With r2SCAN+rVV10, we obtain for K3B6O10Cl in R3m an E_f of -2.60 eV atom⁻¹.

Calculations on EuBa2SbO6 in Fm-3m with r2SCANh yield an E_f of -2.75 eV atom⁻¹.

Calculations on hemimorphite (Zn4Si2O7(OH)2·H2O) with revPBE yield an E_f of -1.61 eV atom⁻¹. As measured, Zn4Si2O7(OH)2·H2O (Imm2) has a formation enthalpy of -3865 kJ/mol for Zn4Si2H4O10 (298.15 K, melt solution calorimetry).

With r2SCANh, we obtain for full-Heusler MnRh2Ge an E_f of -0.71 eV atom⁻¹.

With r2SCAN+D4, we obtain for Sn3Ce in Pm-3m an E_f of -0.56 eV atom⁻¹. As measured, it has a formation enthalpy of -234 kJ/mol (give or take 0.021, by direct calorimetry).

With GGA-PBE, we obtain for cubic TiCaO3 in Pm-3m an E_f of -3.08 eV atom⁻¹. In the lab, TiCaO3 (Pnma) shows a formation enthalpy of -1660.6 kJ/mol, or -3.4422 eV/atom (298 K).

Calculations on La3Te4 in I-43d with HSE06+D3 yield an E_f of -1.91 eV atom⁻¹.

Calculations on AgSbO3 in Fd-3m with GGA-PBE yield an E_f of -0.94 eV atom⁻¹.

With r2SCANh, we obtain for tetragonal Mo5Si3 an E_f of -0.41 eV atom⁻¹. In the lab, it shows a formation enthalpy of -0.369 eV/atom (298 K).

Calculations on La5Si3 in I4/mcm with PBE0 yield an E_f of -0.70 eV atom⁻¹.

Calculations on Pb4V2O21Se6 in Fdd2 with BLYP yield an E_f of -1.29 eV atom⁻¹.

With HSE06+D3, we obtain for LaB4 in P4/mbm an E_f of -0.68 eV atom⁻¹.